Simulation summary

tetragonal Be6 Co8 Na1 Si2 Sr2 [P4/mmm] by r²SCAN => E_f -0.20 eV/atom
tetragonal Os2 P2 Th1 [P4/nmm] by r2SCAN+rVV10 => rigidity modulus 98 GPa, elastic modulus 258 GPa
tetragonal Bi1 Cl4 Fe1 [P4/nnc] by r²SCAN => average volume per atom 28.9 Å³ per atom
orthorhombic Ni1 O2 Sr1 [Cmcm], nonmagnetic calculation by r²SCAN => average volume per atom 13.8 Å³ per atom [measured: Ni1 O2 Sr1 (Cmcm): volume = 14.34 Å³/atom (diffraction)]
GaAl2N3 [Cmc21] by evGW0 from r2SCAN => smallest direct gap from eigenvalue self-consistent GW0 5.55 eV [measured: GaAl2N3 (alloy, P63mc): band gap = 4.87 eV (film, optical transmittance and reflectance)]
hexagonal cadmium chloride hydroxide [P63mc], (10-10) facet, atoms: as cut by HSE06, as a correction to r2SCAN+rVV10 => IP (HSE06) 8.52 eV, depth of the HSE06 conduction band minimum below the vacuum level 4.47 eV
hexagonal Ag2 S4 Sr3 [P63mc] by r2SCAN+rVV10 => net spin moment 0.00 μB per atom
monoclinic Au6 Ta8 W7 [C2/m] by r²SCAN => volumetric mass density 18.23 g/cm³, ΔE vs. competing phases 78 meV per atom, cohesive energy of the solid 6.70 eV/atom, D(E_F) 0.48 per eV per atom
cubic Ru1 Sn1 [P213] by r²SCAN => bulk modulus B_0 168 GPa
orthorhombic Br1 Cs1 Cu4 Hf8 P4 Se4 Si8 [Cmmm] by r2SCAN+rVV10 => net spin moment 0.00 μB per atom
tetragonal Hg1 Mg30 Se31 Zn1 [P4mm] by derived from HSE06, and from the study of doping limits (r2SCAN+rVV10, against HSE06's band edges) => energy span from the hole-doping limit to the electron-doping limit 0.60 eV
orthorhombic Ge1 Sc2 Se1 [Cmcm], (010) facet by r²SCAN => work function Φ 3.31 eV
monoclinic disodium ditungstate [P21/c] by r²SCAN => volumetric mass density 5.96 g/cm³, ΔE vs. competing phases 6 meV per atom, cohesive energy of the solid 5.79 eV/atom
tetragonal Ac1 As1 S1 [P4mm] by r²SCAN => volumetric mass density 6.92 g/cm³, ΔE vs. competing phases 26 meV per atom, cohesive energy of the solid 4.99 eV/atom
B2TeO6 [P21/c] by HSE => calculated energy band gap 5.43 eV
tetragonal GTOS [I4/mmm] by r²SCAN => volumetric mass density 5.54 g/cm³, ΔE vs. competing phases -42 meV per atom, cohesive energy of the solid 6.58 eV/atom
trigonal germanium(IV) sulfide [P3221] by r2SCAN+rVV10 => rigidity modulus 4 GPa, elastic modulus 9 GPa [measured: GeS2 (amorphous): shear modulus = 8.9 GPa, Young's modulus = 20 GPa]
orthorhombic K2 Pd1 Se2 [Cmc21] by r2SCAN+rVV10 => average volume per atom 27.3 Å³ per atom
triclinic Gd1 O16 Pa1 Zr6 [P1] by HSE => calculated energy band gap 4.99 eV
Sm2Ge2O7 [P41212], neutral O vacancy, O-rich by r²SCAN => formation energy 3.91 eV
trigonal N10 O1 Zr10 [P3] by r²SCAN => volumetric mass density 6.83 g/cm³, ΔE vs. competing phases 49 meV per atom, cohesive energy of the solid 7.14 eV/atom, D(E_F) 0.23 per eV per atom
KBa7Sr7Gd(O2)16 [P1] by r²SCAN => average volume per atom 15.6 Å³ per atom
tetragonal As3 Ir1 Rh5 [I-4m2] by r²SCAN => average volume per atom 15.4 Å³ per atom
tetragonal Cd2 F1 N1 [I-42d] by HSE06+D3 => calculated minimum vertical gap between the valence and conduction bands 0.93 eV, volumetric mass density 6.14 g/cm³ [measured: Cd2 F1 N1 (alloy, Fm-3m): optical gap = 2.48 eV (298 K, UV-vis diffuse reflectance)]
orthorhombic Al1 La1 Ru1 [Pnma], (101) facet by RPBE => DFT-RPBE adsorption energy E_ad of molecularly adsorbed N2 -0.73 eV
CaPd9Hg2 [R-3m], (02-21) surface by r²SCAN => surface energy 1.13 J m-2
Y2CClF [P321] by r2SCAN+rVV10 => energy barrier for interlayer sliding 0.19 meV/Å², interlayer slip barrier (harder-to-shear interface if there are two) 2.90 meV/Å²
monoclinic Be2 O5 Te1 [C2/c] by r²SCAN => E_f -1.86 eV/atom
orthorhombic I2 Na2 Sr1 Te1 [Ibam] by r2SCAN+rVV10 => conduction-band density of states effective mass 1.37 mₑ, m*_DOS,h 2.84 mₑ, minimum interband spacing to the next-higher band over near-edge electron states 0.06 eV, lightest principal electron mass 0.37 mₑ, maximum directional electron effective mass 3.14 mₑ, magnitude of the exchange splitting of the conduction band edge 0.00 eV
orthorhombic C1 O2 Ti3 [Fddd] by r²SCAN => volumetric mass density 5.23 g/cm³, ΔE vs. competing phases 51 meV per atom, cohesive energy of the solid 6.75 eV/atom, D(E_F) 0.40 per eV per atom
tetragonal Al2 Ca1 Te4 [I422] by r²SCAN => bulk modulus B_0 29 GPa
orthorhombic P1 Se1 Si1 [Pnna] by r²SCAN => ion-clamped dielectric constant (r²SCAN) 7.08